Calculated properties

PBE0 predicts that GaAl2N3 (space group No. 119) has a calculated Eg (direct) of 5.309 eV. Measurements on GaAl2N3 (alloy, P63mc) find a band gap of 4.87 eV (film, optical transmittance and reflectance).
r2SCAN+D3(BJ) predicts that AgRbK2OI2 (space group No. 107) has a calculated Eg (direct) of 2.389 eV.
TASK predicts that CaBiS2Br (space group No. 12) (+2% (010) biaxial strain) has a calculated Eg (direct) of 3.115 eV.
M06-SX gives C9Si (space group No. 160) a calculated Eg (direct) of 4.588 eV.